First-principles data

1. (1 0 0) BeGa2O4 surface [Pnma]: DFT-r2SCAN surface energy γ 1.63 J m⁻²
2. NaLiS [P4/nmm]: DFT-r2SCAN total magnetic moment per atom 0.00 μB per atom
3. pseudobrookite-type Sc2TiO5: DFT-HSE06 electronic dielectric constant 4.06, lowest optical phonon frequency ω_opt(Γ) 103 1/cm, highest zone-centre phonon wavenumber with the longitudinal-optical (LO) correction 878 1/cm
4. BaMg3Ga2Ge2O10Cl2 [C2]: DFT-HSE06 computed direct gap E_g^dir 5.62 eV, mass density 4.31 g/cm^3
5. La4Bi3Te [Cmmm]: r2SCAN+rVV10 rigidity modulus 31 GPa, Young's modulus E 78 GPa
6. Sr2Mn2O4Se [Pnma]: DFT-r2SCAN rigidity modulus 33 GPa, Young's modulus E 86 GPa
7. KMnW2O8 [P-1]: DFT-r2SCAN OH adsorption free energy 1.25 eV, O₂ evolution overvoltage 0.44 V, reaction Gibbs energy ΔG of the OH-to-O step 1.67 eV, unsigned offset of the step free energy ΔG(OH → O) from 1.6 eV 0.07 eV
8. fluorite-type MgF2: DFT-HSE06 computed bandgap energy 8.85 eV [measured: MgF2 (P42/mnm): band gap 12.4 eV (reflectance)]
9. Tm2TeO6 [P321]: DFT-r2SCAN rigidity modulus 58 GPa, Young's modulus E 153 GPa
10. Ni14RuZn5N4 [P4/m], (001) surface: DFT-r2SCAN DFT-r2SCAN adsorption energy of atomic nitrogen -1.64 eV, DFT-r2SCAN adsorption energy of atomic oxygen -0.42 eV, E_ads(N) − E_ads(O) (r2SCAN) -1.22 eV
11. LiNbO2 [P63/mmc]: DFT-HSE06 computed bandgap energy 2.41 eV
12. LaReBeB3 [Pbam]: DFT-r2SCAN rigidity modulus 152 GPa, Young's modulus E 356 GPa
13. (1 1 2) RbSn surface [I41/acd]: DFT-r2SCAN (remark: perhaps lowered by a distortion) surface energy γ 0.22 J m⁻²
14. Y4GaTe3 [I-43m]: DFT-r2SCAN mass density 5.80 g/cm^3, energy relative to competing phases -1 meV/atom, crystal binding energy relative to isolated atoms 4.68 eV per atom, density of states at the Fermi level 0.35 per eV per atom
15. Na6(BO4)(BO3) [P21], (0 1 2) surface: DFT-r2SCAN (remark: may be polar) surface energy γ 0.63 J m⁻²
16. (0 0 1) Ba3AgTeO6Cl surface [P21/m]: DFT-r2SCAN surface energy γ 0.12 J m⁻²
17. (2 0 1) KHf2S4 surface [Pnma]: DFT-r2SCAN surface energy γ 0.57 J m⁻²
18. HfRu4Ge2 [P42/mnm]: DFT-r2SCAN mass density 11.25 g/cm^3, crystal binding energy relative to isolated atoms 5.90 eV per atom, density of states at the Fermi level 0.728 per eV per atom
19. AlSiNTe2 [P3m1], (10-13) surface: r2SCAN+rVV10 (remark: perhaps lowered by a distortion) surface energy γ 0.28 J m⁻²
20. Cu3AsTe4 [Pmn21]: DFT-r2SCAN computed bandgap energy 0.00 eV
21. 8H-ZnS [P63mc]: DFT-r2SCAN (remark: no self-trapped carrier was found) self-trapping energy E_ST of a hole 0.00 eV
22. KCu2Au3 [P6/mmm], (21-30) surface: r2SCAN+rVV10 WF 3.79 eV
23. Cs2AgLaCl6 [Fm-3m]: r2SCAN+rVV10 rigidity modulus 10 GPa, Young's modulus E 26 GPa
24. Zr6Pt7Ga16 [Fm-3m], interstitial He: DFT-r2SCAN (remark: in a cell of 29 atoms) binding energy of a single interstitial He atom -1.72 eV, relaxation volume of one He interstitial 5.9 Å3